Simulation summary

orthorhombic BaCO3 in No. 62 | HSEsol | calculated least direct gap 6.24 eV
Cu3SbSe4 in I-42m | r2SCAN+D4 | formation energy -0.22 eV/atom; vs measured: formation enthalpy = -178.6 kJ/mol (powder, 298 K, EMF)
YB6 in Pm-3m | revPBE | isotropic shear modulus 75.0 GPa | isotropic Young's modulus 196 GPa | isotropic Poisson's ratio 0.305 | elastic constant C11 444 GPa | elastic constant C12 29.2 GPa | elastic constant C13 29.2 GPa; vs measured: Young's modulus = 383 GPa
Ba2InSbSe5 in No. 36 | revPBE+D3 | calculated band gap 0.84 eV; vs measured: band gap = 1.92 eV (powder)
Sr3Cu2Sc2O5S2 in No. 139 | AM05 | lattice constant a 4.046 Å | lattice constant c 25.732 Å; vs measured: a = 4.07, c = 26.02 Å (powder X-ray diffraction)
A15 Cr3Si | r2SCAN meta-GGA | spin moment of Cr 0.97 μB
Ta2AlC MAX phase in No. 194 | vdW-DF3-opt2 | formation energy -0.56 eV/atom
cubic Rb2TeBr6, on the r2SCAN+rVV10 structure | r2SCAN0 | calculated least direct gap 3.51 eV
buetschliite (K2Ca(CO3)2) | r2SCAN+D3, Reuss's bound, as under hydrostatic pressure | bulk modulus 51 GPa; vs measured: bulk modulus = 46.9 GPa (single crystal, 295 K, single-crystal and powder synchrotron XRD in a diamond anvil cell)
Pt2Al3 in No. 164 | RPBE | formation energy -0.98 eV/atom; vs measured: formation enthalpy = -475 kJ/mol (quoted from the de Boer and Pretorius compilations)
Ga4SnSe7 in No. 7 | optB86b-vdW | formation energy -0.55 eV/atom
rock-salt EuTe | optB88-vdW | isotropic shear modulus 25.0 GPa | isotropic Young's modulus 61.1 GPa | isotropic Poisson's ratio 0.224 | elastic constant C11 100 GPa | elastic constant C12 5.2 GPa | elastic constant C13 5.2 GPa; vs measured: C11 = 93.6 GPa (single crystal, 77.6 K, ultrasonic velocities), C12 = 6.7 GPa (77.6 K)
NaLiHSiB3O8 in No. 14 | GGA-PBEsol | elastic constant C33 124 GPa | elastic constant C44 34.1 GPa | elastic constant C66 29.3 GPa
EuGe2-type SrGe2 | B3LYP | volume 26.6 Å³/atom; vs measured: volume = 25.11 Å³/atom (diffraction)
USi3 in Pm-3m | HSEsol (remark: in its own antiferromagnetic order) | net magnetic moment 0.00 μB/atom
NaCl, on the r2SCAN structure | RPA (remark: on PBEsol's orbitals, and not r²SCAN's) | bulk modulus 27 GPa; vs measured: bulk modulus = 24 GPa (rock salt)
green phase BaYb2CuO5 | r2SCAN+U | lattice constant a 12.041 Å | lattice constant b 5.602 Å | lattice constant c 7.069 Å; vs measured: a = 12.065, b = 5.615, c = 7.057 Å (diffraction, on the paper's own axes)
KPb2Cl5 in No. 14 | r2SCAN+D3 (remark: it relaxed far from the starting structure) | highest phonon at Γ with LO-TO splitting 231 cm⁻¹
zinc-blende SiC | vdW-DF2 | bulk modulus 192 GPa; vs measured: bulk modulus = 227 GPa (3C, Raman)
YCu2 in No. 74 | BLYP | bulk modulus 74 GPa
α-Dy2S3 | PBE0 | formation energy -2.33 eV/atom
La10OSe14 in No. 142 | rev-vdW-DF2 | formation energy -2.21 eV/atom
Ni2Mo3O8 in No. 186 | r2SCAN+U | lattice constant a 5.745 Å | lattice constant c 9.937 Å; vs measured: a = 5.757, c = 9.88 Å (300 K, powder diffraction)
Ni2TaAl in Fm-3m | LAK | lattice constant a 6.000 Å; vs measured: a = 5.96 Å